Computed values

Formula	Symmetry	Method	Result	measured
Th2Cu3K3S7	Cmcm	PBE0	length of lattice vector a 4.074 Å; length of lattice vector b 14.295 Å; length of lattice vector c 24.699 Å	-
chromium difluoride (CrF2)	P2_1/c	PBE0	length of lattice vector a 3.591 Å; length of lattice vector b 4.725 Å; length of lattice vector c 5.537 Å; unit-cell angle β 121.50 deg	a = 3.505 Å (diffraction cell quoted from ICSD 31827, on the paper's own axes)